HSE06+D3, Reuss's bound, as under hydrostatic pressure run on alpha-As2Te3 [C2/m] finished: B0 = 38 GPa; vs experiment: bulk modulus 24 GPa (powder, high-pressure X-ray diffraction)
vdW-DF2 run on D024 ZrPd3 [P63/mmc] finished: atomic volume = 17.8 Å³/atom; vs experiment: volume 15.74 Å³/atom (diffraction)
vdW-DF3-opt2 run on C15 ZrZn₂ finished: longitudinal wave velocity vl = 5.08 km/s, shear sound velocity = 2.85 km/s, ΘD = 371 K; vs experiment: Debye temperature 327 K (cubic Laves phase, MgCu2 type, polycrystal, calorimetric, at 0 K, zero field)
PBE+D3 run on δ-yttrium(III) sulfide finished: calculated minimum direct band gap = 1.42 eV; vs experiment: band gap 2.58 eV (monoclinic)